First-principles data

- Ga3Al2N2As3 [R3m], on the lattice of Ga3Al2N2P3: SevenNet-l3i5 (machine-learned potential) lowest optical phonon at the zone centre (negative if imaginary) 30.55 cm⁻¹
- rhombohedral Al₂B₂P₃Sb [R3m, #160]: HSE mean electron effective mass 0.36 electron masses
- Sc2GeSe [R-3m]: r²SCAN density of states within about 0.2 eV of the Fermi level 0.158 states/eV per atom, mean Fermi velocity 5.578 10⁵ m/s
- rhombohedral TiAl₂BaO₆ [R-3, #148]: GGA-PBEsol lowest optical phonon at the zone centre (negative if imaginary) 69.52 cm⁻¹, mean electronic relative permittivity 3.712, mean lattice thermal conductivity at 300 K 6.119 W/(m K), lattice thermal conductivity across the c axis at 300 K 7.197 W/(m K), lattice thermal conductivity along the c axis at 300 K 3.963 W/(m K), mean lattice thermal conductivity at 300 K with a single isotope of each element 6.145 W/(m K)
- trigonal Zn₃HgPb₂O₆ [P3m1, #156]: TM (remark: doubtful: it includes the strain energy of another functional's geometry) formation energy -0.97 eV per atom
- orthorhombic In₆Cd₂Sr₂O₁₂Te [Fmm2, #42]: SevenNet-0 (machine-learned potential) formation energy -1.56 eV per atom
- tetragonal NiLiPd₆Pt₄ [I4/mmm, #139]: r2SCAN+rVV10 calculated band gap 0.00 eV
- cubic NiCu₃ [Fm-3m, #225], lattice fixed to that of Cu₃Al: MS2 density of states within about 0.2 eV of the Fermi level 0.466 states/eV per atom, mean Fermi velocity 5.435 10⁵ m/s, largest spin moment on one atom 0.000 μB
- orthorhombic SnPt₂Ba₂SbGe₄ [Amm2, #38]: r²SCAN formation energy -0.69 eV per atom
- HfIr2Pt [Cmmm]: GGA-PBEsol density of states within about 0.4 eV of the Fermi level 0.508 states/eV per atom, highest zone-centre vibration of the computed cell 196.1 cm⁻¹
- ZrVI6 [P-31m], at 8 GPa: DFT-LDA (remark: not the ground state; doubtful) volume 26.9 Å³ per atom
- tetragonal YOF, sheared by +4.5% between the [110] and [001] axes: HSE calculated smallest direct gap 6.888 eV [experiment: unstrained YOF (R-3m): band gap 7.2 eV (powder)]
- Ta2Nb3CN4 [P3m1], on the lattice of Ta2W3CN4: AM05 density of states within about 0.2 eV of the Fermi level 0.283 states/eV per atom
- PtRuAl2 [Fm-3m]: PET-OMat-S (machine-learned potential) formation energy -0.89 eV per atom
- hexagonal Zn₄RhIrSi₂ [P-6m2, #187]: HSE calculated band gap 0.00 eV
- monoclinic SbGaTe₃ [P2₁/m, #11]: r2SCAN+D3(BJ) calculated smallest direct gap 0.580 eV
- orthorhombic TiS₃ [Cmcm, #63], biaxially strained by -1.5% in the (010) plane: r2SCAN+D3(BJ) longest distance from S to its first shell of neighbours 2.612 Å, strain normal to the (010) plane 0.598 %
- ScIn2N3 [Imm2]: r²SCAN calculated smallest direct gap 1.510 eV
- In2B2AsBi3 [C2]: r2SCAN+SOC formation energy 0.37 eV per atom
- tetragonal ordered Mg₀.₅Cd₀.₅Y [P4mm, #99]: r²SCAN resistivity times mean free path, ρλ (in the basal plane) 11.02 10⁻¹⁶ Ω m², resistivity times mean free path, ρλ (along c) 19.61 10⁻¹⁶ Ω m²
- rhombohedral Au₂PtBa₃Sb₃ [R32, #155]: GGA-PBEsol formation energy -0.93 eV per atom
- layered MoLiO₂ [R-3m, #166], P = 2 GPa: HSE12s density of states within about 0.2 eV of the Fermi level 0.187 states/eV per atom, mean Fermi velocity 8.205 10⁵ m/s
- hexagonal ordered Ta₀.₅Nb₀.₅C [P-6m2, #187]: r²SCAN lattice constant a 3.700 Å, lattice constant c 4.421 Å, density 9.438 g/cm³, mean distance to the nearest neighbour 2.136 Å
- Mg6Rh2Pd [P-3m1]: rMS-RPBEl density of states within about 0.2 eV of the Fermi level 0.286 states/eV per atom